LDA gives GaSbTe$_{3}$ (R3m) a heat of formation of -0.14 eV/atom.

rev-vdW-DF2 gives Sn4C3Ge (P3m1) (+2% uniaxial strain along [1-100], other dimensions held) an average distance from each atom to its closest neighbor of 2.271 Å, a smallest first-neighbour distance of carbon of 2.218 Å and a maximum first-shell bond length around carbon of 2.276 Å.

PBEsol predicts that FeAs (P6$_{3}$/mmc) (started as wurtzite) (remark: not the ground state) has a V/N of 16.5 Å3/atom. In experiments on FeAs (Pnma), the volume is 13.81 Å³/atom (diffraction).

SCC-DFTB (tight binding) gives Si (Ia-3) a Vickers hardness H$_{V}$ from an empirical formula of 8.386 GPa, a polycrystalline longitudinal sound velocity of 8.327 km/s, a polycrystalline shear wave velocity of 4.696 km/s and a θ$_{D}$ from the mean sound velocity of 587.9 K. In the lab, Si (Ia-3) shows a Debye temperature of 517 K (polycrystal, calorimetric, low-temperature heat capacity). In the lab, Si (Fd-3m) shows a microindentation hardness of 1150 kgf/mm², a longitudinal speed of sound of 8.43 km/s (approximate) and a transverse speed of sound of 5.84 km/s.

PBEsol predicts that TiZrLa$_{2}$O$_{7}$ (Cmc2$_{1}$) has a computed electronic band gap of 3.03 eV.

EAM (force field) predicts that Cu$_{4}$Ni$_{2}$Pt (R3m) has a softest optical mode frequency at q = 0 (negative if unstable) of 40.01 cm-1.

r²SCAN predicts that Fe6Co6PtNi (P4mm) has a net magnetization of 2.15 μB/atom.

r²SCAN gives Al$_{3}$InZn$_{2}$O$_{8}$ (R$\bar{3}$m) (at 8 GPa) a hole conductivity effective mass (directional harmonic mean) of 1.743 mₑ.

GFN1-xTB (tight binding) gives MoW$_{3}$Se$_{7}$Te (Cm) (+3.38% shear strain between [001] and [010]) a hole conductivity effective mass (directional harmonic mean) of 0.990 mₑ, a strain energy E$_{s}$ of 5.064 meV atom⁻¹ and a tangential stress of 2.521 GPa.

r2SCAN+rVV10 gives V$_{3}$WSeTe$_{7}$ (Pm) (+1% biaxial strain in the (001) plane, other dimensions held) a density of states within about 0.4 eV of the Fermi energy of 0.635 states/eV per atom, a strain energy E$_{s}$ of 2.330 meV atom⁻¹ and an average in-plane stress (tensile positive) of 1.483 GPa.

GFN1-xTB (tight binding) gives InP a bulk modulus of 68 GPa. In the lab, it shows a bulk modulus of 72.5 GPa.

PBE predicts that a two-dimensional crystal of InSe has a softest optical mode frequency at q = 0 (negative if unstable) of 36.03 cm-1.